When BiMg3Al5Te9 (P1) is calculated with HSE, the computed energy gap is 2.5 eV.
We ran r²SCAN on Co₅Si (No. 59) and found that its computed energy gap is 0.0 eV.
When Sr₁₂RuGe₃H₆O₄ (No. 204) is calculated with HSE, the computed energy gap is 0.9 eV.
When GeTa₄Te₄ (No. 55) is calculated with HSE, the computed energy gap is 0.0 eV.
We ran r²SCAN on Gd₄Cr₄SiO₂₀ (No. 141) and found that its computed energy gap is 2.1 eV.
When Ba₃PtZrSe₂S₄ (No. 9) is calculated with HSEsol, the computed energy gap is 2.3 eV.
We ran r²SCAN on Co₂Ni₅In (No. 139) and found that its computed energy gap is 0.0 eV.
In experiments on ZnSc2Se4 (Fd-3m), the band gap is 1.35 eV (powder, diffuse reflectance). When ZnSc₂Se₄ (No. 186) is calculated with HSE, the computed energy gap is 1.5 eV.
We ran GW (G0W0@r2SCAN) on Li₂CdSe₂ (No. 137) (start: r²SCAN) and found that its computed energy gap is 3.1 eV.
When Dy4Cu6S9 (P-3m1) is calculated with DD-RSH-CAM (remark: 4f levels left out), the computed energy gap is 2.6 eV.
We ran HSE on KNdTe2 (R-3m) (remark: 4f levels left out) and found that its computed energy gap is 1.9 eV.
Experiment gives SiO2 (amorphous, fused silica) a band gap of 9.0 eV (298 K). When SiO₂ (No. 191) is calculated with HSE, the computed energy gap is 7.1 eV.
We ran DD-r2SCANH with spin-orbit coupling on Li₅AgO₄ (No. 70) and found that its computed energy gap is 4.0 eV.
We ran HSE on In₈Se₇S₅ (No. 44) and found that its computed energy gap is 1.5 eV.
When IrSiSe (P21/c) is calculated with G0W0 with spin-orbit coupling, the computed energy gap is 1.6 eV.
We ran HSE on Ge₂Si (No. 138) and found that its computed energy gap is 1.3 eV.
We ran HSE06+D3 on SiAsS (No. 52) and found that its computed energy gap is 3.0 eV.
We ran DD-r2SCANH with spin-orbit coupling on V₂W₃O₁₄ (No. 166) and found that its computed energy gap is 2.6 eV.
We ran r²SCAN on YSc₁₅SnSi₁₅O₅₆ (No. 1) and found that its computed energy gap is 4.3 eV.
We ran HSEsol on Cu₁₆TcB₁₅S₃₂ (No. 81) and found that its computed energy gap is 1.7 eV.
When Li₆LaSb₃ (No. 166) is calculated with DD-r2SCANH with spin-orbit coupling, the computed energy gap is 0.6 eV.
When In₃Ga₄Al₅As₁₂ (No. 82) is calculated with HSE, the computed energy gap is 1.6 eV.
When Sr₄Ti₃GeO₁₂ (No. 229) is calculated with G0W0 with spin-orbit coupling, the computed energy gap is 4.1 eV.
When Os₂VGa (No. 225) is calculated with r²SCAN, the computed energy gap is 0.0 eV.
When MgUHf₂₂O₂₄N₁₆ (No. 1) is calculated with r2SCANh, the computed energy gap is 2.7 eV.
We ran HSE on KIn(SH)₃ (No. 148) and found that its computed energy gap is 3.7 eV.
In experiments on B2O3 (amorphous), the optical gap is 7.2 eV (UV absorption edge). We ran HSE on B2O3 (R-3c) and found that its computed energy gap is 6.7 eV.
When Ca₈Ti₇H₄O₂₀ (No. 1) is calculated with r2SCAN+U, the computed energy gap is 2.7 eV.
We ran r²SCAN on Nd₂Os₃B₅ (No. 5) (remark: 4f levels left out) and found that its computed energy gap is 0.0 eV.
We ran r2SCANh on Ag15CuTaP15N32 (I-4) and found that its computed energy gap is 2.3 eV.
We ran HSE on La₆RuI₁₀ (No. 2) and found that its computed energy gap is 0.5 eV.
We ran HSE on K₃SbO (No. 156) and found that its computed energy gap is 1.4 eV.